## titanium(IV) telluride (space group No. 205)
MACE-MPA-0 (machine-learned potential) results
mean atomic volume: 27.0 Å3/atom
measured: TiTe2 (P-3m1): volume 26.76 Å³/atom (diffraction)

## Ni4GeSi3 (space group R3)
PET-OMat-S (machine-learned potential) results
VRH shear modulus G: 34.91 GPa
aggregate Young's modulus Y (VRH): 97.74 GPa
C11: 230.5 GPa
C12: 130.8 GPa
C13: 135.9 GPa
C33: 201.9 GPa

## rock-salt aluminium arsenide (space group No. 225)
DFT-LDA results
mean atomic volume: 17.8 Å3/atom
measured: AlAs (F-43m): volume 22.67 Å³/atom (diffraction)

## rock-salt KBr (space group Fm-3m), at 4 GPa
PBE+D3(BJ) results
calculated band-gap energy: 4.99 eV
measured: KBr (Fm-3m) at ambient pressure: band gap 7.4 eV

## Sn3SSe2 (space group P-3m1)
DFT (PBEsol) results
remark: doubtful
VRH shear modulus G: 32.56 GPa
aggregate Young's modulus Y (VRH): 82.26 GPa
C11: 99.93 GPa
C12: 29.58 GPa
C13: 45.07 GPa
C33: 81.53 GPa

## BaSrZr2O6 (space group No. 38)
rigid-ion Morse (force field) results
remark: doubtful
compression modulus: 181 GPa

## In2GeHfO7 (space group Cm)
MACE-MPA-0 (machine-learned potential) results
remark: without LO-TO splitting
top zone-centre optical mode: 867 cm^-1

## Pd8Ge3Si (space group No. 25), under an applied pressure of 16 GPa
DFT (PBEsol) results
mean atomic volume: 13.4 Å3/atom

## vanadium trichloride, sheet
DFT (PBEsol) results
lattice constant a: 5.904 Å
avg. NN distance rNN: 2.354 Å
distance between the outermost atomic planes: 2.715 Å
minimum distance from Cl to its nearest neighbors: 2.354 Å
maximum distance from Cl to its first-shell neighbors: 2.354 Å

## VTaO4 (space group No. 119), biaxially strained by -3% in the (110) plane, cell otherwise fixed
DFT (PBE) results
magnetic moment: 0.32 μB per atom

## Au2In2Bi (space group No. 156)
PET-OMat-S (machine-learned potential) results
mean atomic volume: 25.8 Å3/atom

## petedunnite (CaZnSi2O6)
DFT (PBEsol) results
lattice constant a: 9.836 Å
lattice parameter b: 8.938 Å
unit-cell parameter c: 5.263 Å
ρ_calc: 3.846 g/cc
avg. NN distance rNN: 1.738 Å
conventional-cell β: 105.9 °
measured: a = 9.796, b = 8.978, c = 5.251 Å (X-ray diffraction, on the paper's own axes)

## silver tetrafluoroaurate (space group No. 140)
DFT (PBEsol) results
remark: doubtful: it includes the strain energy of another functional's geometry
formation energy per atom: -1.02 eV per atom

## Ru7Cu (space group No. 123)
DFT-LDA results
formation energy per atom: 0.54 eV per atom

## FeCoTe2 (space group No. 44), (001) in-plane biaxial strain of +2.4%
DFT (PBEsol) results
lattice constant a: 4.028 Å
lattice parameter b: 10.45 Å
unit-cell parameter c: 6.694 Å
ρ_calc: 8.724 g/cc
avg. NN distance rNN: 2.534 Å
minimum distance from Te to its nearest neighbors: 2.552 Å

## Li2Ni5Ga3 (space group No. 63)
DFT (PBE) results
magnetic moment: 0.00 μB per atom